Computed values

When ZrO2 (P21/c) is measured, the volume is 11.74 Å³/atom (diffraction). PBEsol predicts that cotunnite-type zirconia (Pnma, orthorhombic) has a volume per atom of 10.0 A^3/atom.
PET-OMAD-S (machine-learned potential) gives Ag2CuAl6 (P-3m1, trigonal) a volume per atom of 17.5 A^3/atom.
PBEsol gives Ag2ZnGeTe4 (I-4) a volume per atom of 29.6 A^3/atom.
WC gives Pb2Sn2SSe3 (Pmm2, orthorhombic) a volume per atom of 27.3 A^3/atom.
r²SCAN gives MnCoRuSn (Pmmm, orthorhombic) a volume per atom of 14.4 A^3/atom.
r2SCAN+D3(BJ)-ATM gives Pt4Pd (R-3m, rhombohedral) a volume per atom of 15.1 A^3/atom.
r²SCAN predicts that SnGe4Si (P3m1, trigonal) has a volume per atom of 24.2 A^3/atom.
PBEsol gives Ti5NbC3 (P31m) a volume per atom of 13.0 A^3/atom.
PBEsol predicts that AgCuZnSiSe4 (I-4, tetragonal) has a volume per atom of 22.1 A^3/atom.
PBEsol predicts that GaSnO2 (R-3m, rhombohedral) has a volume per atom of 13.3 A^3/atom.
MACE-MPA-0 (machine-learned potential) predicts that Pb3Cd2S3Te2 (R3m, rhombohedral) has a volume per atom of 27.6 A^3/atom.
As measured, GaAs (F-43m) has a volume of 22.59 Å³/atom (diffraction). PBEsol+D3(BJ) predicts that SC16 gallium arsenide has a volume per atom of 20.0 A^3/atom.
As measured, BaTiO3 (Amm2) has a volume of 12.87 Å³/atom (diffraction). PET-OMat-S+D3(BJ) (machine-learned potential) gives barium titanate (Amm2, orthorhombic) a volume per atom of 13.1 A^3/atom.
rigid-ion Morse (force field) predicts that titanium orthosilicate (F-43m, cubic) (-1.5% biaxial strain parallel to (001)) has a volume per atom of 19.8 A^3/atom.
LAK gives CsGaAsH (P3m1, trigonal) a volume per atom of 25.8 A^3/atom.
HSE06 gives LuWO4 (P2/c, monoclinic) (at a pressure of 10 GPa) a volume per atom of 11.2 A^3/atom.